DFT results

[PET-OMAD-S+D3(BJ) (machine-learned potential)] rock-salt AlN: G_VRH = 236.6 GPa, E_VRH = 547.4 GPa, energy difference ΔE with respect to the zincblende phase = 9.73 meV/atom, Poisson's ratio (Hill) = 0.157, longitudinal wave speed c_L in a polycrystal = 11.77 km s⁻¹, transverse acoustic velocity v_T in polycrystalline form = 7.505 km s⁻¹ [experiment: AlN (P63mc): shear modulus 137 GPa (ceramic, 298 K, hot-pressed), Young's modulus 340 GPa, Poisson's ratio 0.26, longitudinal speed of sound 10400 m/s (single crystal, thickness extensional mode); AlN (wurtzite, P63mc): transverse speed of sound 6333 m/s]
[DFT-PBEsol] Be2YN2Cl (space group No. 187), (0001) in-plane biaxial strain of -0.8%: calculated band gap = 0.85 eV
[DFT-PBE] Hf2SiN4 (space group No. 160): volume = 11.6 Å3/atom
[PET-MAD-S 1.6 (machine-learned potential)] Ga3PAsSb (space group Imm2): Debye characteristic temperature from elastic data = 321.1 K
[DFT (r2SCAN)] ZrZnSi (space group No. 189): D_calc = 6.194 g cm⁻³, avg. NN distance r_NN = 2.575 Å, cell parameter a = 6.753 Å, c-axis length = 3.761 Å, ⟨d⟩ from the Zn site to its 12 NNs = 2.859 Å
[PBE+D3(BJ)] Ga2TeSe (space group No. 187), (0001) in-plane biaxial strain of +1.2%: cell parameter a = 3.985 Å, c-axis length = 16.04 Å, D_calc = 5.210 g cm⁻³, avg. NN distance r_NN = 2.520 Å, shortest Te–neighbor distance in the first coordination shell = 2.650 Å, longest Te–X distance (X = first-shell neighbor) = 2.650 Å
[DFT-PBE] BaNCTeCl (space group No. 11), (100) in-plane biaxial strain of -1.2%: volume = 28.0 Å3/atom
[mBJ] Pb3Zr2O7 (space group No. 139), 12 GPa: harmonic average of the effective mass of holes over crystal directions = 0.590 m0
[r²SCAN+D3(BJ)] rhombohedral WS2, (0001) in-plane biaxial strain of -1.5%: volume = 17.6 Å3/atom [experiment: unstrained WS2 (R3m): volume 17.74 Å³/atom (diffraction)]
[r²SCAN0] Cs2Tl2Br3Cl3 (space group No. 42), -0.8% [010] uniaxial strain: calculated minimum direct band gap = 2.818 eV
[DFT-PBE] B2 NiAl (space group No. 221), +3% [110]/[001] shear strain: density of states within about 0.2 eV of the Fermi energy = 0.416 states/eV per atom, average band velocity magnitude at E_F = 7.267 10⁵ m/s, E_strained − E_unstrained = 4.014 meV/atom, shear component of the stress tensor = 3.638 GPa
[PW91] IrNiCu4Ga4 (space group No. 99): volume = 13.5 Å3/atom
[DFT-PBE] NiMn (space group No. 187) (remark: doubtful): volume = 10.7 Å3/atom [experiment: NiMn (P4/mmm): volume 11.89 Å³/atom (diffraction)]
[DFT-PBEsol] SiSn (space group No. 69), (010) in-plane biaxial strain of -1.2% (remark: without LO-TO splitting): highest optical phonon frequency at Γ = 433 1/cm
[PET-OMAD-S+D3(BJ) (machine-learned potential)] ZnGeN2 (space group No. 160): volume = 11.3 Å3/atom [experiment: ZnGeN2 (Pna21): volume 11.40 Å³/atom (diffraction)]
[DFT-PBE] Cu2ZnGeTe4 (space group I-42m), +1% biaxial strain in the (001) plane, other dimensions held: calculated band gap = 0.00 eV